DFT results

Calculations on GeSSe (P-3m1) with PBE+D3(BJ) yield a ρ of 4.886 g/cm³, an average nearest-neighbour interatomic distance of 2.495 Å, a lattice parameter along the a axis of 3.500 Å, a cell length c of 11.77 Å and a mean Ge-site bond distance (CN = 6) of 2.495 Å. In the lab, GeSSe (β) shows a density of 3.6 g/cm³ (phase obtained by shock compression).
With WC, we obtain for a sheet of SnSSe a calculated min. direct gap of 0.996 eV.
With GGA-PBE, we obtain for In2O3 (indium sesquioxide) (C2/m) a ρ of 6.384 g/cm³, an average nearest-neighbour interatomic distance of 2.088 Å, a lattice parameter along the a axis of 13.30 Å, a unit-cell parameter b of 3.425 Å, a cell length c of 6.550 Å and a lattice parameter β (conventional cell) of 104.5 °. Experimentally, In2O3 (cubic, Ia-3) has a density of 7.18 g/cm³ (298 K).
With MACE-MPA-0 (machine-learned potential), we obtain for ordered Hf0.75Ti0.25O2 (P-43m) a volume per atom of 10.9 Å3/atom.
Calculations on ordered Sb2Se0.5Te2.5 (R-3m) with optB88-vdW yield a volume per atom of 33.7 Å3/atom.
Calculations on Ti2Ni (Fm-3m) (on the lattice of NiCu2) with SevenNet-l3i5 (machine-learned potential) yield a lowest ω_opt(Γ) (< 0 if imaginary) of 285.9 1/cm.
Calculations on quartz (silicon(IV) oxide) (P3121) (+0.75% biaxial strain in the (0001) plane) with PET-OMAD-S (machine-learned potential) yield a volume per atom of 13.1 Å3/atom. As measured, unstrained SiO2 (P3121) has a volume of 12.62 Å³/atom (diffraction).
Calculations on 6H-SiC (P63mc) (started as P63mc (form 2)) with GGA-PBE yield a calculated bandgap energy of 2.02 eV. When it is measured, the band gap is 2.9 eV (6H, 300 K, indirect).
With GGA-PBEsol, we obtain for ordered Ga0.5Al0.5N (P3m1) a Voigt–Reuss–Hill shear modulus of 113.0 GPa, a modulus of elasticity (Hill average) of 284.3 GPa, a C11 of 363.2 GPa, a C12 of 132.7 GPa and a C13 of 97.60 GPa.
With r²SCAN, we obtain for a sheet of Mg2Br3F an average nearest-neighbour interatomic distance of 2.474 Å, a thickness between the outermost atoms of 3.973 Å, a lattice parameter along the a axis of 3.543 Å, a unit-cell parameter b of 6.187 Å and a mean F-site bond distance (CN = 4) of 2.364 Å.
With SevenNet-0 (machine-learned potential), we obtain for MnP-type PtGe (Pnma) (-0.5% biaxial strain in the (001) plane) a volume per atom of 16.8 Å3/atom. In the lab, unstrained PtGe (Pnma) shows a volume of 16.08 Å³/atom (diffraction).
Calculations on La2O3 (P-4m2) with SevenNet-l3i5 (machine-learned potential) yield an incompressibility of 99 GPa. Experiment gives La2O3 (P-3m1) a bulk modulus of 113 GPa (powder, high-pressure equation of state).
With rSCAN, we obtain for InGaN2 (P3m1) an orientationally averaged effective hole mass (harmonic average) of 0.203 mₑ.
Calculations on ordered Ga0.5Al0.5Sb0.25As0.75 (Cm) (+2.25% biaxial strain in the (010) plane, other dimensions held) with HSE06@PBE yield a calculated min. direct gap of 0.751 eV.
With GGA-PBE, we obtain for RuHfSi4 (Amm2) (at 4 GPa) (remark: doubtful) a DOS near E_F (about ±0.2 eV) of 0.139 states/eV per atom.
Calculations on NaPO3 (sodium metaphosphate) (R3m) with LDA yield an orientationally averaged effective hole mass (harmonic average) of 2.197 mₑ.